According to DFT-PBEsol, rocksalt InTe (under +3% shear between [001] and [110]) has a calculated bandgap energy of 0.00 eV. Measurements on unstrained InTe (I4/mcm) find a band gap of 0.22 eV (polycrystal, optical absorption).
At the SevenNet-0 (machine-learned potential) level, orthorhombic GeNi (space group No. 62) (uniaxial strain ∥ [010]: +1.5%) shows a strain energy per atom of 0.426 meV atom⁻¹ and a uniaxial stress σ (positive in tension) of 0.698 GPa.
According to DFT-HSE06, F2HfO3Sr2 (space group No. 129) has a calculated smallest direct gap of 5.715 eV.
At the LAK level, AgF6Sn (space group No. 2) shows a calculated bandgap energy of 0.00 eV.
According to DFT (LDA), Rh2ZnAl (space group Fm-3m) (+2% uniaxial strain along [001]) has a calculated bandgap energy of 0.00 eV.
At the HSE06+D3(BJ) level, InSnTe3 (space group No. 162) (remark: without LO-TO splitting) shows an ω_max(Γ) of 217 1/cm.
According to DFT-HSE06, Ti5Pt3 (space group Cmmm) has an average volume per atom of 15.7 Å³ per atom.
According to DFT-r2SCAN, CaMgS2 (space group R-3m) has a heat of formation of -2.04 eV per atom.
At the DFT-PBEsol level, famatinite-type AsCu3Se4 shows an average DOS within approximately ±0.2 eV of the Fermi level of 0.334 states/eV per atom.
According to DFT-PBEsol, B1 PSc has an average volume per atom of 18.1 Å³ per atom. Experiment gives it a volume of 18.74 Å³/atom (diffraction).
According to PET-OMAD-S (machine-learned potential), Cd3GaIn2P3Se3 (space group No. 8) has a polycrystalline shear wave velocity of 2.176 km/s and an elastic Debye temperature θ_D of 246.0 K.
According to DFT-r2SCAN, Ca2Hf3ZrIr4 (space group C222) has a heat of formation of -0.82 eV per atom.
At the DFT-PBEsol level, LuS3Sc2 (space group No. 164) shows a lowest Γ-point phonon frequency excluding acoustic modes (imaginary reported as negative) of 114.4 1/cm, a phonon resistivity ρ_ph perpendicular to c at room temperature of 26.29 micro-ohm cm, a phonon resistivity ρ_ph parallel to c at room temperature of 26.82 micro-ohm cm, an EPC constant λ of 0.719 and an electron mean free path (EMFP) at room temperature of 3.632 nm.
According to PET-OMAD-S (machine-learned potential), NbZn2Al (space group P4/mmm) has an average volume per atom of 14.8 Å³ per atom.
According to DFT-r2SCAN, CaAl2As2 (space group R-3m) has an effective mass of electrons of 0.34 m₀.
At the r²SCAN+rVV10 level, O12Pb3Sn5 (space group No. 1) shows a mixing enthalpy with respect to P21/c Pb2O3 and P21/c Sn2O3 of 64.09 meV atom⁻¹.
At the DFT-PBEsol level, Ti4AuSiN2 (space group P-6m2) shows an elastic constant C33 of 338.8 GPa, an elastic constant C44 of 106.8 GPa, a Poisson's ratio (Hill) of 0.292, a longitudinal acoustic velocity (polycrystalline average) of 6.601 km/s, a polycrystalline shear wave velocity of 3.578 km/s and an elastic Debye temperature θ_D of 511.6 K.
At the BEEF-vdW level, Cs2AgAuTe2 (space group P-6m2) (-1% uniaxial strain along [0001]) shows an average volume per atom of 39.6 Å³ per atom.
According to SevenNet-0 (machine-learned potential), NbPt2Rh2VZn2 (space group No. 21) has a G_VRH of 34.12 GPa, a Young's modulus (Voigt–Reuss–Hill average) of 96.34 GPa, a highest Gamma-point phonon wavenumber of the calculated cell of 199.1 1/cm, a mixing enthalpy with respect to I-4m2 NbRhPtZn and I-4m2 VRhPtZn of -10.86 meV atom⁻¹, a Poisson's ratio (Hill) of 0.412 and a longitudinal acoustic velocity (polycrystalline average) of 4.321 km/s.
According to DFT-r2SCAN, MgTe (space group No. 225) has an average volume per atom of 26.3 Å³ per atom. As measured, MgTe (P63mc) has a volume of 32.42 Å³/atom (diffraction).
According to DFT-r2SCAN, rocksalt NZr (space group No. 225) (biaxial ε_∥ = -1.6%, (111) plane) has a lowest Γ-point phonon frequency excluding acoustic modes (imaginary reported as negative) of 498.2 1/cm.
According to evGW0@r²SCAN, fluorite-type F2Mg (space group No. 225) has a calculated bandgap energy of 11.19 eV. Measurements on F2Mg (P42/mnm) find a band gap of 12.4 eV (reflectance).
At the DFT-r2SCAN level, O3VZn (space group No. 63) shows a maximum site-projected spin moment of 0.794 μB.
At the DFT (LDA) level, CSn2 (space group No. 225) shows a lowest Γ-point phonon frequency excluding acoustic modes (imaginary reported as negative) of -156.8 1/cm.
According to PBE0+SOC, BaO3 (space group Aea2) (at 2.5 GPa) has a calculated bandgap energy of 5.50 eV.
According to HISS+SOC, AgLiSe4SiZn (space group No. 82) has an effective mass of electrons of 0.21 m₀.
According to DFT-HSE06, Cu3N (space group Pm-3m) has a cell parameter a of 3.818 Å, a density of 6.105 g/cm3, an average nearest-neighbor distance of 1.909 Å, a shortest N nearest-neighbour distance of 1.909 Å and a longest N–X distance (X = first-shell neighbor) of 1.909 Å. In the lab, it shows a = 3.81 Å (D0_9) and a density of 5.84 g/cm³ (298 K).
According to rSCAN, half-Heusler CoSbTi (uniaxial strain ∥ [110]: -1%) has a calculated smallest direct gap of 1.865 eV.
According to PET-MAD-S 1.6 (machine-learned potential), Ga2AsBi (space group I-42d) (remark: without LO-TO splitting) has an ω_max(Γ) of 243 1/cm.
According to rev-vdW-DF2, BGaMo2 (space group No. 194) has a calculated bandgap energy of 0.00 eV.
According to BEEF-vdW, L12 Fe3Ge (uniaxial strain ∥ [111]: -2%) has a lowest Γ-point phonon frequency excluding acoustic modes (imaginary reported as negative) of 170.3 1/cm.
At the DFT-HSE06 level, γ-CuI (space group No. 216) (P = 0.5 GPa) shows a calculated smallest direct gap of 2.759 eV. Measurements on CuI (F-43m) at ambient pressure find a band gap of 3.12 eV.